| formula | space group | measured | functional | shear modulus G [GPa] | Young's modulus E [GPa] |
|---|---|---|---|---|---|
| Y₄C₂F | Imma | - | r2SCAN | 52 | 128 |
| Mg₂Sr₂Li₅O₂F₉ | P4mm | - | r2SCAN | 52 | 129 |
| ZnSb3O8 | Immm | - | r2SCAN | 79 | 207 |
| K₃As₆P | P4₁ | - | r²SCAN+rVV10 | 7 | 19 |
| GaPtCa | Pnma | - | r2SCAN | 25 | 70 |
| PtGeTe | Pca2₁ | - | PBEsol | 68 | 174 |
| KB₃S₅ | P1 | - | r²SCAN+rVV10 | 15 | 38 |
| Be₂ZnO₃ | Imm2 | - | r2SCAN | 109 | 276 |
| Bi₄As₄O₁₁S | P1 | - | r²SCAN+D4 | 21 | 51 |
| Ga₃InN₄ | P6₃mc | - | r2SCAN | 93 | 239 |
| K2Au3 | Immm | - | r2SCAN | 16 | 43 |
| CsKI2 | R-3m | - | r²SCAN+rVV10 | 6 | 15 |
| Hf₂₄N₂₃ | P31m | - | r2SCAN | 163 | 406 |
| TiCoSe | R3m | - | r2SCAN | 25 | 70 |
| NaB₃Se₅ | Pna2₁ | - | r2SCAN | 12 | 33 |
| epsilon-SnCu₃ | Pmmn | shear modulus 46.7 GPa (ultrasonic pulse-echo), Young's modulus 108.3 GPa (293 K, static compression test) | r2SCAN | 46 | 122 |